First-principles data

r2SCAN+rVV10 predicts that LiEuSb (P63/mmc) has a maximum atomic magnetic moment μ_max of 6.91 Bohr magnetons, a magnetization of 1.05 T, a modulus of the electron spin polarization P(EF) of 100 % and a magnetic energy difference ΔE = E_other − EFM (lowest-energy other order) of 12 meV per magnetic atom.
r2SCAN+rVV10 gives monoclinic RuC3O3Br2 (C2/m) an E_form of -0.76 eV/atom.
Experimentally, ScPrO3 (Pnma) has a volume of 13.01 Å³/atom (298 K, diffraction). r²SCAN gives orthorhombic ScPrO3 (Cmcm) a mean atomic volume of 12.9 Å^3/atom.
GGA-PBE gives D88 V5Si3 a maximum atomic magnetic moment μ_max of 0.25 Bohr magnetons, a magnetization of 0.09 T, a modulus of the electron spin polarization P(EF) of 20 % and a magnetic energy difference ΔE = E_other − EFM (lowest-energy other order) of 1 meV per magnetic atom.
GGA-PBE predicts that tetragonal Ni9As (P4/m) has a maximum atomic magnetic moment μ_max of 0.56 Bohr magnetons, a magnetization of 0.37 T, a modulus of the electron spin polarization P(EF) of 64 % and a magnetic energy difference ΔE = E_other − EFM (lowest-energy other order) of 12 meV per magnetic atom.
r²SCAN predicts that orthorhombic Cr2AlLiN4 (Pnnm) has a B0 of 274 GPa.
r²SCAN gives cubic SnMnTc2 (Fm-3m) a mean atomic volume of 15.4 Å^3/atom.
r²SCAN predicts that alpha-CrF4 (P42/mnm) has a net spin moment of 0.00 μB per atom.
r2SCAN+rVV10 predicts that Be2CrO4H (R-3m) has a mean atomic volume of 7.5 Å^3/atom.
r²SCAN predicts that Ta4V7Os2Ir3 (P1) has a mean atomic volume of 14.8 Å^3/atom.
r2SCAN+U+rVV10 predicts that rhombohedral FeI3 (R-3) has a net spin moment of 0.00 μB per atom.
PET-MAD predicts that AlPO4 (C2) (temperature: 1200) has an average coefficient of linear thermal expansion between 300 K and 1200 K from MD simulations using a universal machine-learning potential of -2.4 ppm/°C.
r2SCAN+rVV10 predicts that MgScTa2N5 (Cm) has a net spin moment of 0.00 μB per atom.
GGA-PBE predicts that tetragonal CoTa2B2 (P4/mbm) (spin-paired calculation) has a G-modulus of 161 GPa and an E of 406 GPa.
GGA-PBE gives orthorhombic IrLa2Si3 (Fmmm) a mean atomic volume of 21.8 Å^3/atom.
DD-r2SCANH predicts that cubic ScPO4 (F-43m) has a DD-r²SCANH direct–fundamental gap difference Eg,dir − Eg of 0.00 eV.
r2SCAN+rVV10 gives CsAuBrCl2 (P4/mmm) an E_form of -1.22 eV/atom.
r2SCAN+D4 predicts that monoclinic BiY3Se6 (P21/m) has an E_form of -1.73 eV/atom.
GGA-PBE predicts that KLi2Sb (Pmmn) has an E_form of -0.58 eV/atom.
r2SCAN+rVV10 gives tetragonal ZrYSb (I4/mmm) a mean atomic volume of 25.1 Å^3/atom.
HSE gives Pb2ZnF6 (Imm2) a theoretical band gap of 5.97 eV.
r2SCAN+rVV10 gives hexagonal BaLiP (P-6m2) a mean atomic volume of 25.1 Å^3/atom.
r2SCAN+U gives monoclinic Mn3O2F2 (C2) a maximum atomic magnetic moment μ_max of 4.07 Bohr magnetons, a magnetization of 0.00 T and a magnetic energy difference ΔE = E_other − EFM (lowest-energy other order) of -118.7 meV per magnetic atom.
r²SCAN predicts that LaTiOsO6 (F-43m) has a maximum atomic magnetic moment μ_max of 1.03 Bohr magnetons, a magnetization of 0.00 T, a modulus of the electron spin polarization P(EF) of 0.0 % and a magnetic energy difference ΔE = E_other − EFM (lowest-energy other order) of -185.5 meV per magnetic atom.
HSE06+D3 gives monoclinic TaIrTe4 (C2/m) a theoretical band gap of 0.00 eV.
PBE+U gives rhombohedral MnNiF6 (R-3) a theoretical band gap of 2.59 eV.
r2SCAN+rVV10 predicts that orthorhombic InHgCsF6 (Pmmm) has a B0 of 33 GPa.
r2SCAN+U predicts that monoclinic CrLiNaO3 (Cc) has a mean atomic volume of 11.3 Å^3/atom.
HSE predicts that rhombohedral Nb2Ba3O8 (R-3) has a theoretical minimum direct energy gap of 6.29 eV.
r²SCAN gives hexagonal MoCaN2 (P63/mmc) a mean atomic volume of 11.2 Å^3/atom.
GGA-PBE gives rhombohedral Ga2Ir5Sc3 (R-3m) a net spin moment of 0.00 μB per atom.
Measurements on CdCO3 (otavite, R-3c) find a density of 5.03 g/cm³. r²SCAN predicts that rhombohedral CdCO3 (R3m) has a ρ_calc of 5.21 g cm⁻³, a decomposition energy ΔEd (compound minus competing phases) of 151 meV per atom and an E_coh of 4.80 eV/atom.